Calculated properties

Compound  Space group  System  Theory  Remark  Result  expt.
GeSi3O8  P2/m  Bi_Si defect (site 2 of 2), 1-in-12 replacement  hybrid DFT (HSE06)  -  calculated widest gap near the Fermi level 2.094 eV; calculated gap between filled and empty levels 1.208 eV; net spin moment of the cell 1 μB; largest spin moment on one atom 0.159 μB  -
GaIn3Se4  P3m1  Al_Ga defect, 1-in-4 replacement  HSE06@PBE  -  calculated widest gap near the Fermi level 1.069 eV; calculated gap between filled and empty levels 1.069 eV  -
Mo2SSe3  P3m1  neutral Vac_S defect, supercell size: 24 atoms  GFN1-xTB (tight binding)  doubtful: it relaxed to a cell whose proportions differ from the given one's by over 8%  calculated widest gap near the Fermi level 0.388 eV; calculated gap between filled and empty levels 0.388 eV  -
SnGe4STe4  R3m  Br_Te defect (site 2 of 4), 25% Br substitution  PBE+rVV10L  -  calculated widest gap near the Fermi level 0.365 eV; calculated gap between filled and empty levels 0.000 eV  -
NASICON-type Ti4CaP6O24  -  -  WC  -  calculated widest gap near the Fermi level 2.891 eV; calculated gap between filled and empty levels 2.891 eV  -
KRbAs2F12  P-1  Ge_As defect, 1-in-4 replacement  DFT (PBE)  -  calculated widest gap near the Fermi level 5.115 eV; calculated gap between filled and empty levels 0.000 eV  -
low quartz (SiO2)  -  neutral Vac_Si defect, supercell size: 27 atoms  HSE06@PBE  -  calculated widest gap near the Fermi level 4.032 eV; calculated gap between filled and empty levels 1.073 eV; net spin moment of the cell 4 μB; largest spin moment on one atom 0.577 μB  undoped SiO2 (P3121): band gap 8.6 eV (XPS valence edge plus core-level electron energy loss onset)
TiHfSrPbO6  Pmm2  Ni_Hf defect, 1-in-4 replacement  r2SCANh  -  calculated widest gap near the Fermi level 1.604 eV; calculated gap between filled and empty levels 1.274 eV  -
ScMg4RbAs4  P2/m  -  DFT (PBE)  -  calculated widest gap near the Fermi level 0.407 eV; calculated gap between filled and empty levels 0.407 eV  -
wurtzite CuI  P63mc  Te substituting for I, 1 in 18  DFT (PBE)  -  calculated widest gap near the Fermi level 1.133 eV; calculated gap between filled and empty levels 0.000 eV  undoped CuI (sphalerite, F-43m): band gap 2.95 eV (298 K, direct)
15R-SiC  -  neutral Vac_C defect (site 4 of 5), supercell size: 40 atoms  HSE06@PBE  -  calculated widest gap near the Fermi level 1.097 eV; calculated gap between filled and empty levels 0.215 eV  undoped SiC (15R, R3m): band gap 3.0 eV (indirect)
AlInCu2O4  P-6m2  -  hybrid DFT (HSE06)  -  calculated widest gap near the Fermi level 1.891 eV; calculated gap between filled and empty levels 1.891 eV  -
GaInN2  Cm  neutral Vac_N defect (site 6 of 6), supercell size: 36 atoms  DFT (PBE)  -  calculated widest gap near the Fermi level 1.202 eV; calculated gap between filled and empty levels 0.000 eV  In0.5Ga0.5N (alloy, wurtzite, P63mc): band gap 1.75 eV (film, 295 K, optical absorption)
MgZnGe2O6  R3  neutral Mg-on-Zn antisite, 40-atom cell  DFT (PBE)  -  calculated widest gap near the Fermi level 3.131 eV; calculated gap between filled and empty levels 3.131 eV  -
HgK4P2  R-3m  neutral P_Hg defect, supercell size: 28 atoms  PBE+D3(BJ)  -  calculated widest gap near the Fermi level 0.652 eV; calculated gap between filled and empty levels 0.293 eV  -
Al2Ga3N5  I-4m2  -  DFT-LDA  -  calculated widest gap near the Fermi level 2.301 eV; calculated gap between filled and empty levels 2.301 eV  Al0.4Ga0.6N (alloy, wurtzite, P63mc): band gap 4.22 eV (film, 295 K, optical transmission)
t-HfO2  -  neutral Vac_O defect, 24-atom supercell at +2.25% (001) epitaxial strain  DFT (PBE)  -  calculated widest gap near the Fermi level 2.647 eV; calculated gap between filled and empty levels 1.273 eV  undoped HfO2 (monoclinic, P21/c): band gap 5.7 eV
In5P4As  Cm  neutral Vac_P defect (site 2 of 4), supercell size: 30 atoms  HSEsol  -  calculated widest gap near the Fermi level 0.973 eV; calculated gap between filled and empty levels 0.000 eV  -
Mo2FeAgO8  P2  neutral Cu_i defect, supercell size: 24 atoms  LDA+U  not the ground state  calculated widest gap near the Fermi level 0.529 eV; calculated gap between filled and empty levels 0.238 eV  -
Al2GaAsSb2  Cm  -  HSE06@PBE  -  calculated widest gap near the Fermi level 1.083 eV; calculated gap between filled and empty levels 1.083 eV  -
Ga2AlP3  P3m1  -  HSEsol  -  calculated widest gap near the Fermi level 2.175 eV; calculated gap between filled and empty levels 2.175 eV  -
Na2PS3  C2/m  -  HSE06@PBE  -  calculated widest gap near the Fermi level 3.885 eV; calculated gap between filled and empty levels 3.885 eV  -
zinc blende GaP  -  neutral Ga_P defect, supercell size: 32 atoms  DFT (PBEsol)  doubtful: the moment doesn't fit the electron count, so bands are partly filled on this k-mesh  calculated widest gap near the Fermi level 0.853 eV; calculated gap between filled and empty levels 0.000 eV  undoped GaP (F-43m): band gap 2.35 eV
wurtzite-derived MgGeN2  -  In_Mg defect, 1-in-8 replacement  DFT-LDA  -  calculated widest gap near the Fermi level 2.496 eV; calculated gap between filled and empty levels 0.000 eV  MgGeN2 (Pna21): band gap 4.28 eV (film, optical transmittance)
W3MoO12  P4  -  DFT (r2SCAN)  -  calculated widest gap near the Fermi level 0.663 eV; calculated gap between filled and empty levels 0.663 eV  -
AlIn5P6  Pm  neutral Al_In defect (site 1 of 5), supercell size: 24 atoms  HSE06@PBE  -  calculated widest gap near the Fermi level 1.499 eV; calculated gap between filled and empty levels 1.499 eV  -
HfTi3O8  C222  In substituting for Ti (site 1 of 2), 1 in 9  hybrid DFT (HSE06)  -  calculated widest gap near the Fermi level 2.323 eV; calculated gap between filled and empty levels 1.525 eV; net spin moment of the cell 1 μB; largest spin moment on one atom 0.659 μB  -
Mo3WSSe7  P3m1  Ta_Mo defect (site 1 of 3), 1-in-9 replacement  rev-vdW-DF2  -  calculated widest gap near the Fermi level 0.523 eV; calculated gap between filled and empty levels 0.000 eV  -
In2Sc3N5  C2/m  -  DFT (r2SCAN)  -  calculated widest gap near the Fermi level 1.816 eV; calculated gap between filled and empty levels 1.816 eV  -
Bi2Sb2SeTe5  Cm  -  HSE06@PBE  -  calculated widest gap near the Fermi level 0.571 eV; calculated gap between filled and empty levels 0.571 eV  -
Mo2S3Se  Imm2  -  HSE06@PBE  -  calculated widest gap near the Fermi level 1.240 eV; calculated gap between filled and empty levels 1.240 eV  Mo2S3Se (alloy, P63/mmc): optical gap 1.79 eV (1 layer, photoluminescence)
Zn5Mg3O8  Pm  -  HSE06@PBE  -  calculated widest gap near the Fermi level 3.258 eV; calculated gap between filled and empty levels 3.258 eV  -